Calculated properties

Compound	Symmetry	System	Functional	Result	measured
CaIn2Te3I2	P3m1	-	r2SCAN+rVV10	m*_DOS,e 1.91 mₑ; effective electron mass mn* in the direction of lowest mass 0.41 mₑ; maximum directional electron effective mass 6.94 mₑ; energy of the next band above the CBM at the same k-point, relative to the CBM 0.38 eV; hole density-of-states effective mass 4.27 mₑ; effective hole mass mh* along the direction of smallest mass 0.43 mₑ	-
Ti4N3	Pm-3m	-	r2SCAN	formation enthalpy -1.66 eV atom⁻¹	-
tungsten(V) oxytrichloride	Imm2	-	r2SCAN+D4	formation enthalpy -1.47 eV atom⁻¹	WOCl3 (phase not stated): formation enthalpy = -694.1 kJ/mol (single crystal)
Ga2SeS	Pnma	-	r2SCAN+D4	ρ_calc 4.47 g/cm3; E_compound − E_competing phases 6 meV per atom	-
AgCrTiS4	P2/m	-	r2SCAN+rVV10	largest atom-resolved magnetic moment 2.70 Bohr magnetons; magnetization 0.00 T; energy of the lowest non-ferromagnetic order relative to the ferromagnetic state -15 meV per magnetic atom	-
LiMg2Ga	Fm-3m	-	PBE	net magnetization 0.00 Bohr magnetons per atom	-
cubic caesium lithium molybdate	-	-	r2SCAN	formation enthalpy -2.25 eV atom⁻¹	-
Cs2Pd3Te4	Fmmm	-	derived from perturbation theory for the dielectric response (r2SCAN)	highest principal index of refraction 3.07; average Born effective charge of Pd 0.23 e	-
AuGe2SbTe4	Cmmm	-	r2SCAN+rVV10	width of the photon-energy interval showing hyperbolic behaviour 0.00 eV; CIE 1976 a,b chroma 2; CIELAB L* 92; colour coordinate a* 0.00; b* value -2; minimum principal-axis plasma energy ħω_p,min 3.71 eV	-
BaH2	P63/mmc	-	G0W0@r2SCAN (with r2SCAN's spin-orbit coupling added)	computed minimum direct band gap (G0W0+SOC) 4.58 eV; computed energy difference between the lowest direct and fundamental quasiparticle gaps (G₀W₀ including spin–orbit coupling) 0.98 eV	-
Tl5Se3	R-3m	-	PBEsol	logarithmic average phonon frequency ω_log 6.4 meV; λL (clean limit) 77 nm; clean-limit coherence length 667 nm; product λ⟨ω²⟩ of EPC constant and mean square phonon frequency 44 meV²	-
Hg4TaCl6	C2/m	-	r2SCAN+rVV10, from the optical spectrum	intraband plasma frequency 4.69 eV	-
bismuth orthoniobate	C2/c	-	r2SCAN	mh* along the heaviest direction 5.04 mₑ; splitting between the top two valence bands at the VBM 0.69 eV; closest approach in energy of the next band to the lowest conduction band in the vicinity of the CBM 0.39 eV; minimum energy spacing between the highest and second-highest valence bands near the band edge 0.24 eV; energy separation between the CBM and the opposite-spin conduction band edge 0.00 eV; energy separation between the VBM and the opposite-spin valence band edge 0.00 eV	-
half-Heusler MgPtSb	F-43m	pH: 7	a Pourbaix diagram (r2SCAN, with tabulated energies of ions and oxides)	ΔG_pbx (pH 7, 1.23 V) 3.34 eV atom⁻¹; fraction of non-O, non-H atoms dissolved or released as gas at pH 7 and 1.23 V 17 %; volume of oxygen-bearing solid decomposition products relative to the original volume at 1.23 V and pH 7 1.3	-
NaAcPo2	R-3m	-	HSE06	computed electronic band gap 2.05 eV	-
TiTcC2	P63/mmc	-	r2SCAN	ρ_calc 7.13 g/cm3; cohesive energy of the solid 6.92 eV atom⁻¹; DOS at EF 0.592 per eV per atom	-
LaHfN2	R-3m	-	r2SCAN	r2SCAN resistivity of a square wire of width 8 nm at room temperature 33.1 μΩ-cm	-
Na4H3	R-3m	-	r2SCAN+rVV10	ρ_calc 1.35 g/cm3; cohesive energy of the solid 1.87 eV atom⁻¹; DOS at EF 0.072 per eV per atom	-
YScS	P4/nmm	-	r2SCAN	V/N 23.0 Å³/atom	-
Cs2AgI5	Pmm2	-	r2SCAN+rVV10	ρ_calc 4.74 g/cm3; E_compound − E_competing phases 52 meV per atom; cohesive energy of the solid 2.45 eV atom⁻¹	-
scandium orthoniobate	Pnc2	-	HSE06	computed smallest direct band-gap energy Eg,dir 4.92 eV	ScNbO4 (P2/c): optical gap = 4.8 eV (from a fit with excitons, not a Tauc plot, at room temperature, by diffuse reflectance, on a powder)
NaScAl6	Fm-3m	-	PBEsol	formation enthalpy -0.15 eV atom⁻¹	-
CaTaN2	P4/nmm	-	r2SCAN	formation enthalpy -1.18 eV atom⁻¹	CaTaN2 (R-3m): formation enthalpy = -643.7 kJ/mol (powder, high-temperature oxide melt drop solution calorimetry)
BaIrP	P213	-	PBEsol	resistivity anisotropy ρ_max/ρ_min 1.00; phonon-limited electrical resistivity at room temperature in the lowest-resistivity direction 66.69 μΩ-cm; 300 K nanowire resistivity for a square cross section 8 nm on a side 105.9 μΩ-cm	-